Calculated properties

TASK predicts that B3P2As (Pmm2) has a computed smallest direct gap of 1.494 eV.
r²SCAN gives HfBi2BaO6 (R3, No. 146) (applied [0001]–[1-100] shear of +1.5%) a computed band gap of 3.32 eV.
GGA-PBEsol predicts that Ru2NpSi2 (I4/mmm, No. 139) has a lattice constant a of 4.107 Å, a lattice constant c of 9.538 Å, a density of 10.22 g/cm³ and a mean distance to the nearest neighbour of 2.521 Å. In the lab, Ru2NpSi2 (I4/mmm) shows a = 4.136, c = 9.545 Å (diffraction).
GGA-PBEsol gives MoW5Ta6 (Immm, No. 71) an elastic Debye temperature of 279.2 K.
HISS gives Cu7Rh2 (Fmmm, No. 69) a density of states within about 0.2 eV of the Fermi level of 0.378 states/eV per atom.
SevenNet-l3i5+D3(BJ) (machine-learned potential) predicts that Ca3GeO5 (P-43m) (-0.5% biaxial strain in the (001) plane) has a volume of 14.3 Å³ per atom.
MACE-MPA-0 (machine-learned potential) predicts that Nb6MoRu (Pmmm) (remark: without LO-TO splitting) has a highest zone-center phonon frequency of 238 cm⁻¹.
MACE-MPA-0 (machine-learned potential) predicts that PdRh4Si2 (R-3m, No. 166) has a bulk modulus of 194 GPa.
GGA-PBEsol gives MnFe3Si4 (R3, No. 146) a formation energy of -0.62 eV per atom.
HSE predicts that Ti3VMoN5 (R3m) has a computed band gap of 0.00 eV.
GGA-PBEsol predicts that CuMgRbTe2 (I-4m2, No. 119) has a static dielectric constant of 11.5.
OFR2 predicts that RhAgRb2Cl6 (Fm-3m, No. 225) has a formation energy of -1.31 eV per atom.
GGA-PBEsol gives Ti2FeIr2PdZn2 (P-4m2) an elastic constant C33 of 269.4 GPa, an elastic constant C44 of 122.1 GPa, a Poisson's ratio (Hill average) of 0.325, a longitudinal speed of sound in a polycrystal of 5.317 km/s, a transverse speed of sound in a polycrystal of 2.707 km/s and an elastic Debye temperature of 379.2 K.
SG4 predicts that Al4GaP2As3 (I-4m2, No. 119) has a computed band gap of 1.26 eV.
rev-vdW-DF2 predicts that PtZrSe3Te (Cm, No. 8) (at 1 GPa) has a volume of 24.4 Å³ per atom.
evGW0@r2SCAN gives Zn2MgO3 (P3m1, No. 156) (under uniaxial strain of -1.2% in the [11-20] direction) a computed smallest direct gap of 3.437 eV. As measured, Zn2MgO3 (alloy, P63mc) has a band gap of 3.99 eV (film, optical transmission).
HSE gives MnNa2RbO4 (I-4, No. 82) (using the RbNa2ReO4 cell parameters) a computed band gap of 3.34 eV.
BEEF-vdW predicts that Ru8Mn4SbAs3 (Pm-3m, No. 221) (under uniaxial strain of -1.5% in the [001] direction) has a volume of 14.1 Å³ per atom.
r²SCAN gives rock-salt NaCl (Fm-3m, No. 225) a hole mass (harmonic mean over directions) of 1.294 m_e.
HSE03 predicts that VInCd2As4 (I-4, No. 82) (biaxial ε∥ = -0.75%, (001) plane) has a volume of 26.3 Å³ per atom.
r²SCAN predicts that MoPb3O6 (C2/m, No. 12) (biaxial ε∥ = -2%, (001) plane) has a volume of 15.2 Å³ per atom.
MEAM (force field) predicts that Ni5Fe2Co (Cmmm, No. 65) (remark: without LO-TO splitting) has a highest zone-center phonon frequency of 306 cm⁻¹.
GGA-PBEsol gives Al4Co5Fe (P4/mmm, No. 123) (at 20 GPa) a lattice constant a of 2.745 Å, a lattice constant c of 13.68 Å, a density of 7.384 g/cm³, a mean distance to the nearest neighbour of 2.369 Å, a shortest distance from Al to its first shell of neighbours of 2.375 Å and a longest distance from Al to its first shell of neighbours of 2.390 Å.
PET-MAD-S 1.6 (machine-learned potential) gives Ga5Sb3Se3 (Pmm2, No. 25) (remark: without LO-TO splitting) a highest zone-center phonon frequency of 274 cm⁻¹.
r²SCAN predicts that Co4Nb3TaP4 (Pm, No. 6) (applied [100]–[001] shear of +2.25%) has a mean distance to the nearest neighbour of 2.337 Å, a shortest distance from Nb to its first shell of neighbours of 2.526 Å and a longest distance from Nb to its first shell of neighbours of 3.003 Å.
HSE06+D3 predicts that BaAs2Cl8 (C2/m) has a volume of 29.9 Å³ per atom.
r²SCAN predicts that SrAg4CS (P-6m2, No. 187) has a density of states within about 0.2 eV of the Fermi level of 0.216 states/eV per atom.
HISS predicts that PbTi4SiN2 (P2/m, No. 10) has a computed band gap of 0.00 eV.
r²SCAN predicts that La2AgO3H (Immm, No. 71) has a formation energy of -2.22 eV per atom.
PET-MAD-S 1.6 (machine-learned potential) predicts that InRhIrTi (I-4m2, No. 119) has a formation energy of -0.73 eV per atom.
GGA-PBEsol gives Mo4RhPt (F-43m) a density of states within about 0.2 eV of the Fermi level of 0.818 states/eV per atom.
PBEsol+DMFT predicts that Ni6CoAl (P4/mmm) has a largest lasting moment of a d shell in the paramagnet of 1.184 μB, a largest instantaneous moment of a d shell of 1.708 μB and a mass enhancement of the quasiparticles of 2.317.